Calculated properties

Ir3SmB (No. 8) by GGA-PBEsol → volume 15 Å³ per atom
IrLa3Sb5 (No. 193) by r2SCAN+rVV10 → volume 27 Å³ per atom
InBaSe (No. 129) by r2SCAN+rVV10 → volume 34 Å³ per atom
BiAsO4 (No. 88) by r2SCAN+rVV10 → volume 13 Å³ per atom [lab value: volume = 12.58 Å³/atom (diffraction)]
TlNb2S4 (R-3m), no spin by r2SCAN+rVV10 → volume 20 Å³ per atom
Be3B2O3N2 (No. 160) by r2SCAN meta-GGA → volume 6 Å³ per atom
NaBTeO5 (No. 15) by r2SCAN meta-GGA → volume 10 Å³ per atom
W2Ti3N6 (No. 166) by r2SCAN meta-GGA → volume 10 Å³ per atom
Bi3Gd3Ba2TeO13 (No. 12) by r2SCAN meta-GGA → volume 22 Å³ per atom
ZrCuCsSe3 (No. 63) by r2SCAN+rVV10 → volume 26 Å³ per atom [lab value: volume = 26.32 Å³/atom (153 K, diffraction)]
Ba2BiScO6 (Fm-3m) by r2SCAN+rVV10 → volume 15 Å³ per atom
HoNaGe2Te4 (No. 160) by r2SCAN+rVV10 → volume 29 Å³ per atom